First-principles data

r²SCAN+D4 predicts that Th2CeO6 (space group Immm) (+0.8% uniaxial strain along [001]) (remark: doubtful) has an electron effective mass of 6.72 m_0. DFT (PBEsol) predicts that trigonal BiAlPAs (space group No. 156) has a mass per unit volume of 5.226 g cm⁻³, an average nearest-neighbor distance ⟨dNN⟩ of 2.510 angstrom, a unit-cell parameter a of 3.941 angstrom, a unit-cell parameter c of 8.076 angstrom and an average nearest-neighbor distance at the 4-coordinate Bi site of 2.901 angstrom. DFT (PBE) gives rhombohedral PbSc2B2O7 (space group No. 155) an average volume per atom of 17.1 Å³/atom. PET-OMAD-S (machine-learned potential) predicts that AuPd3 (space group R-3m) has an average volume per atom of 15.1 Å³/atom. r²SCAN+rVV10 predicts that In6Ga2Te7S (space group Amm2) (-1% uniaxial strain along [100]) has a theoretical minimum direct band gap of 0.156 eV. DFT (PBE) gives cubic Ba2TiSnO6 (space group No. 225) (pressure: 8 GPa) (remark: without LO-TO splitting) a highest phonon wavenumber at q = 0 (without LO–TO splitting) of 773 1/cm. MS2 gives wurtzite AlP (space group No. 186) a theoretical minimum direct band gap of 3.047 eV. Experiment gives AlP (zincblende, F-43m) a smallest direct gap of 3.63 eV (at zone centre, extrapolated to 0 K). r²SCAN+rVV10 gives monoclinic HfTi2GeO8 (space group No. 6) a theoretical band gap of 3.63 eV. GW (G₀W₀@PBE) predicts that monoclinic Cs5RbI6 (space group No. 10) has a theoretical minimum direct band gap of 5.695 eV. PET-OMAD-S (machine-learned potential) gives cubic MgZnAl4O8 (space group No. 216) ((001) in-plane biaxial strain of +3.6%, no out-of-plane cell relaxation) a total energy per atom referenced to zero strain of 30.02 meV/atom and a ⟨σ∥⟩ (tension positive) of 12.99 GPa. DFT (PBE) gives monoclinic TiSiS4 (space group No. 3) a hole eff. mass (directional harmonic avg.) of 1.002 m_0. DFT (PBE) predicts that tetragonal NaAuRe2O8 (space group No. 82) (pressure: 6 GPa) has an electron effective mass of 0.78 m_0. RPBE gives orthorhombic ZrTa (space group No. 65) an electronic density of states near the Fermi level (within about 0.2 eV) of 1.747 states/eV per atom, an average Fermi velocity of 3.981 10⁵ m/s, an arithmetic mean of the Voigt and Reuss shear moduli of 32.43 GPa, an E_Hill of 89.96 GPa, a Poisson's ratio νH in the Hill approximation of 0.387 and a longitudinal acoustic velocity (polycrystalline average) of 4.006 km s⁻¹. DFT (PBEsol) gives 3C-SiC (space group F-43m) (+1% biaxial strain in the (001) plane) an average volume per atom of 10.5 Å³/atom. Measurements on unstrained SiC (F-43m) find a volume of 10.35 Å³/atom (diffraction). DFT (PBEsol) predicts that trigonal Fe3Co10Mn (space group No. 156) has an average volume per atom of 10.4 Å³/atom. PET-OMat-S+D3(BJ) (machine-learned potential) gives TiVO3 (space group R3c) (+2% biaxial strain in the (10-10) plane, other dimensions held) a total energy per atom referenced to zero strain of 9.215 meV/atom and a ⟨σ∥⟩ (tension positive) of 6.699 GPa.